Calculated properties

* NiVO4 (C2/m), -1.5% uniaxial strain along [010]: r2SCAN meta-GGA lattice constant a 11.53 angstrom, b lattice parameter 3.616 angstrom, c-axis lattice parameter 6.579 angstrom, ρ_calc 4.396 g/cc, mean nearest-neighbour distance 1.752 angstrom, shortest V nearest-neighbour distance 1.622 angstrom
* orthorhombic MgCoCuZn (Pmmm): SevenNet-l3i5 (machine-learned potential) Voigt–Reuss–Hill shear modulus 38.63 GPa, Hill-averaged Young's modulus 103.8 GPa, Poisson's ratio (Voigt–Reuss–Hill average) 0.343, longitudinal wave velocity of the polycrystalline aggregate 4.959 km/s, shear sound speed (polycrystalline) 2.422 km/s, θ_D from elastic constants 341.2 K
* monoclinic In4BAs3Sb2 (Cm), ε_biax = +2% in the (001) plane: HSE06 hybrid DFT calculated minimum vertical band gap 0.168 eV
* monoclinic CaFeNiSi2 (C2): HSE06 hybrid DFT (remark: doubtful: it includes the strain energy of another functional's geometry) ΔE relative to the I-4m2 configuration 16.57 meV/atom
* rhombohedral PbCdSTe (R3m), ε_biax = -1.5% in the (0001) plane: HSE06 hybrid DFT lattice constant a 4.188 angstrom, c-axis lattice parameter 42.15 angstrom, ρ_calc 7.460 g/cc, mean nearest-neighbour distance 2.927 angstrom, shortest Cd nearest-neighbour distance 2.780 angstrom, distance from cadmium to the furthest atom in its first coordination sphere 3.039 angstrom
* monoclinic AuSb3O6 (P2/m): SevenNet-l3i5+D3(BJ) (machine-learned potential) lowest q = 0 optical phonon frequency ν_opt (minus sign if imaginary) -92.33 cm^-1
* BaPdRuGe2 (I-4m2), on the lattice of CaPdRuGe2: DFT (PBEsol) electronic density of states near the Fermi level (within about 0.2 eV) 0.496 states/eV per atom
* VP2S6 (R3): r2SCAN+rVV10 magnetic moment 0.1 Bohr magnetons per atom
* hexagonal CeRhIn (P-62m), ε_biax = -0.75% in the (0001) plane: DFT (PBEsol) V/N 21 Å³ per atom
* orthorhombic Ga4PAs3 (Amm2): GW (G0W0 from PBE) calculated energy gap 1.5 eV; vs measured: Ga4PAs3 (alloy, F-43m): band gap 1.72 eV (film, photoluminescence)
* monoclinic Sc6AsP2Sb3 (C2/m), ε_biax = -0.5% in the (010) plane: HSE06 hybrid DFT V/N 22 Å³ per atom
* rhombohedral MgZn6S6Se (R3m), +2% biaxial strain in (0001), no Poisson relaxation: r2SCAN meta-GGA mean nearest-neighbour distance 2.369 angstrom, shortest S nearest-neighbour distance 2.347 angstrom, distance from sulfur to the furthest atom in its first coordination sphere 2.471 angstrom
* monoclinic Ag2Sn2SiGeSe8 (C2), ε_biax = -1% in the (010) plane: HSE06 hybrid DFT electronic density of states near the Fermi level (within about 0.4 eV) 0.351 states/eV per atom
* monoclinic Y4ZnPdAu2Al8 (Cm): r2SCAN meta-GGA shortest Zn nearest-neighbour distance 2.712 angstrom, distance from zinc to the furthest atom in its first coordination sphere 3.070 angstrom
* Sc2Hf3Fe (P63/mmc): DFT (PBEsol) lowest q = 0 optical phonon frequency ν_opt (minus sign if imaginary) 40.81 cm^-1
* C13H12Cl2N2OZn (P-1), at 2 GPa: rVV10 (remark: doubtful: the cell isn't fully relaxed) electron band mass 4.16 m0